First-principles data

## Ca1 Cd1 O6 Sr1 Te1 in Cm, No. 8
HSEsol+SOC results
mean electron mass: 0.38 m_e

## yttrium bismuth oxide Y2BiO2 in I4/mmm, No. 139
optB88-vdW results
calculated band gap: 0.0 eV
lab value: band gap 0 eV (a metal, no gap)

## Cd1 Mg1 S1 Se2 Zn1 in Cc, No. 9, uniaxial strain ∥ [010]: -0.75%
PBEsol results
static permittivity: 9

## copper cadmium indium selenide CuCd2InSe4 in Cm, No. 8, (010) in-plane biaxial strain of +2%
r2SCAN+rVV10 results
energy relative to the unstrained cell: 5.537 meV/atom
mean in-plane stress, positive in tension: 1.700 GPa

## intermetallic Hf3In3Al2 in P-62m, No. 189
LDA (VWN) results
density of states within about 0.2 eV of the Fermi level: 0.547 states/eV per atom

## barium lanthanum silicide BaLaSi2 in Cmcm, No. 63
r²SCAN results
phonon-limited resistivity at 300 K: 63 μΩ cm

## Al2 Ga2 N1 P3 in P3m1, No. 156
HSE06 results
calculated smallest direct gap: 0.233 eV

## manganese zinc gallium germanide Mn2ZnGaGe2 in Cmcm, No. 63
r²SCAN results
volume: 15 Å³/atom

## wurtzite MgSe in P63mc
GLLB-SC results
calculated smallest direct gap: 5.019 eV
lab value: MgSe (zinc blende, F-43m): band gap 4.05 eV (300 K)

## Br1 Cl5 Fr2 Mn2 in Amm2, No. 38
HSE06 results
remark: not the ground state
calculated band gap: 4.3 eV

## SiGe4C in P3m1, +0.75% uniaxial strain along [1-100]
LDA+SOC results
density of states within about 0.2 eV of the Fermi level: 0.087 states/eV per atom

## 1T-HfSe2 in P-3m1
HSE06+D3(BJ) results
calculated band gap: 1.2 eV
lab value: band gap 1.22 eV (CdI2-type layered hexagonal, single crystal, 300 K, optical absorption)

## Ca3 S2 Sr1 Te2 in Cmmm, No. 65, (001) in-plane biaxial strain of +1.5%
HSE06 results
calculated smallest direct gap: 2.710 eV

## intermetallic LiLaScCd in F-43m, No. 216
HSE06 results
bulk modulus: 45 GPa

## Ba2 Br1 Cl1 H2 O2 in P3m1, No. 156
r²SCAN results
remark: without LO-TO splitting
top optical phonon: 3766 cm-1

## cesium fluoride CsF2 in I4/mmm, No. 139
r²SCAN results
remark: without LO-TO splitting
top optical phonon: 320 cm-1

## Mg4SnGeO8 in F-43m
r2SCAN+D3(BJ)-ATM results
static permittivity: 9

## potassium copper antimonide K3Cu3Sb2 in R-3m, No. 166
PET-OMAD-S (machine-learned potential) results
remark: without LO-TO splitting
top optical phonon: 250 cm-1

## mercury cadmium selenide HgCd2Se3 in Cc, No. 9
Stillinger-Weber (force field) results
highest zone-centre vibration of the computed cell: 250.4 cm⁻¹

## yttrium gallium silicide Y2GaSi2 in C2/m, No. 12
HSE06 results
volume: 20 Å³/atom

## intermetallic TaMnIrAl in F-43m, No. 216
r2SCAN50 results
calculated smallest direct gap: 4.032 eV

## Ga2 In3 P2 Sb3 in C2, No. 5, (010) in-plane biaxial strain of -0.8%
PBEsol results
energy relative to the unstrained cell: 0.913 meV/atom
mean in-plane stress, positive in tension: -0.655 GPa

## HfSn3Se8 in P-3m1
HLE17 results
calculated band gap: 0.5 eV

## iridium platinum silicide Ir3PtSi4 in P4/mmm, No. 123
PET-OMAD-S (machine-learned potential) results
volume: 13 Å³/atom

## AgK2Rb2F5 in C2/m
r²SCAN results
static permittivity: 7

## YScInN3 in Imm2
vdW-DF-cx results
mean electron mass: 0.40 m_e

## Cu5Al3 in Cmmm, on the lattice of Ag5Al3
PBEsol results
mean distance to the nearest neighbour: 2.708 Å
mean distance from the Cu site to its first shell of neighbours: 2.907 Å

## tantalum vanadium oxide Ta3VO10 in P1, No. 1
PBEsol results
energy of formation: -2.7 eV/atom

## HfAgIn in P63/mmc
MACE-MPA-0 (machine-learned potential) results
lowest optical phonon at the zone centre (negative if imaginary): 48.11 cm⁻¹

## Sn3S4Se2 in C2/m, -3% uniaxial strain along [010]
mBEEF results
calculated smallest direct gap: 1.477 eV

## As1 In1 O2 in R-3m, No. 166
r2SCAN-L results
volume: 15 Å³/atom

## AlSb in F-43m
HSE06 results
calculated band gap: 1.8 eV
lab value: band gap 1.68 eV (27 K)